First-principles data

NbVN₂ (112̄0) surface in P3m1, 7.7 Å film | WC (remark: doubtful: it includes the strain energy of another functional's geometry) | surface energy 1.75 J/m2
Cs₂CdSeSO₆ in R3m | DFT-PBEsol | electron effective mass 0.62 mₑ
ZnS in Cm | DFT-r2SCAN | calculated maximum bandgap in the neighbourhood of the Fermi energy 2.836 eV | calculated energy gap between occupied and unoccupied states 2.836 eV [measured: ZnS (zincblende, F-43m): band gap 3.54 eV (300 K, direct)]
Mo₄S₃Se₄Te in Pm, point defect As_Se (site 4 of 4), 1 in 8 | GFN1-xTB (tight binding) (remark: doubtful: it relaxed to a cell whose proportions differ from the given one's by over 8%) | calculated maximum bandgap in the neighbourhood of the Fermi energy 0.546 eV | calculated energy gap between occupied and unoccupied states 0.000 eV
SnGe₂Se₂Te (112̄0) surface in P3m1, 4.1 Å film | PET-OMAD-S (machine-learned potential) | surface energy 0.25 J/m2
brucite-type CdH₂O₂, two-dimensional structure, 1 layer | DFT (LDA) | electron effective mass 0.43 mₑ
L21 ZrCo₂Sn | r2SCAN+rVV10 | total magnetic moment per atom 0.50 μB per atom [measured: saturation moment per atom 0.453 μB (Heusler)]
RbGa₃ in F222, point defect Si_Ga (4-fold site), 1 in 18 | PBE+D3 | calculated maximum bandgap in the neighbourhood of the Fermi energy 0.251 eV
HfZrSi₂O₈ in Cm, point defect Pd_Si (site 1 of 2), 1 in 6 | HSE06@PBE | calculated maximum bandgap in the neighbourhood of the Fermi energy 3.507 eV | calculated energy gap between occupied and unoccupied states 3.507 eV
MgZnCl₄ in P4̄m2, point defect Se_Cl (next to 2 Zn), 12.5% Se | PBE0@PBE | calculated energy gap between occupied and unoccupied states 2.799 eV | net spin magnetisation per cell 1 μ_B | largest atomic spin magnetic moment 0.375 μ_B
V₂W₂S₇Se in Pm | LDA+SOC (remark: doubtful: it includes the strain energy of another functional's geometry) | ΔH_f -0.97 eV/atom
HfZrN2 in R-3m, neutral C interstitial, 28-atom cell | DFT-r2SCAN | density of electronic states g(E) within roughly 0.4 eV on either side of the Fermi level 0.271 states/eV per atom
ZrGeSi₄N₈ in Pm | revPBE | atomic volume 12.3 Å³ per atom
WN2 in P-6m2, (11-20) surface, 5.8 Å film | DFT-r2SCAN | work function Φ 3.77 eV
SiSn in Pmma, (001) surface, 6.1 Å film, hydrogen-capped | DFT-r2SCAN | calculated energy band gap 1.25 eV
Li₄SeS in P4/mmm | DFT-PBE | atomic volume 16.7 Å³ per atom
ZrGeO₄ (001) surface in I4₁/a, 5.3 Å film | DFT-PBEsol | ionization potential 7.44 eV
TiSSe in P3m1 | PBE+D3(BJ) | density of electronic states g(E) within roughly 0.2 eV on either side of the Fermi level 0.249 states/eV per atom | average Fermi velocity 3.660 10⁵ m/s
Sn4SiGe5 in R3m | PET-MAD-S 1.6 (machine-learned potential) | K_0 52 GPa
TiNbCN in P4/mmm, neutral point defect Va_C, 32-atom cell, from the pure elements | DFT-r2SCAN (remark: doubtful) | ΔE_f 0.65 eV
Ge₅SiN₈ in R3̄m, point defect C_N (next to 4 Ge), 1 in 16 | PBE+D3 (remark: doubtful) | net spin magnetisation per cell 0.115 μ_B | largest atomic spin magnetic moment 0.020 μ_B
GeSi₄C₅ in P3m1, point defect Sb_Ge, 1 in 4 | TPSS (remark: doubtful: it includes the strain energy of another functional's geometry) | ΔE_sub 3.23 eV
AlBN₂, (112̄0) slab, about 9 Å thick ({110} on the underlying cubic axes), with Sb for the outermost N | HSE06@PBE | ionization potential 5.36 eV
ScAl5N6 in R3, neutral N vacancy (site 1 of 4), 24-atom cell, from the pure elements | DFT (LDA) | ΔE_f 6.26 eV
Ga₂AlP₂As (112̄0) surface in P3m1, 5.9 Å film | DFT-PBE | surface energy 0.76 J/m2
Al₄SnO₈ in C2/m, point defect N_O (next to 4 Al), 1 in 24 | DFT-PBE | calculated maximum bandgap in the neighbourhood of the Fermi energy 2.638 eV | calculated energy gap between occupied and unoccupied states 0.675 eV
baddeleyite TiO₂ | SevenNet-0 (machine-learned potential) | atomic volume 9.9 Å³ per atom [measured: volume 8.68 Å³/atom (diffraction)]
Y₂Sc₃N₅ (100) surface in C2/m, 14.3 Å film | DFT (LDA) | ionization potential 2.95 eV
NbHf₃O₈ in C222 | DFT-PBEsol (remark: doubtful) | density of electronic states g(E) within roughly 0.4 eV on either side of the Fermi level 0.328 states/eV per atom
Ge₄Si (001) surface in C2/m, 16.5 Å film, hydrogen-capped | PET-OMAD-S (machine-learned potential) | surface formation energy with respect to the bulk and H₂ molecules 0.464 J/m2
HfZr3O8 in P-42m, neutral Cu interstitial, 24-atom cell | DFT-PBEsol | maximum host-atom displacement 0.182 angstrom
TaNbN2 in Imm2, (010) surface, 4.3 Å film | DFT (LDA) | work function Φ 5.07 eV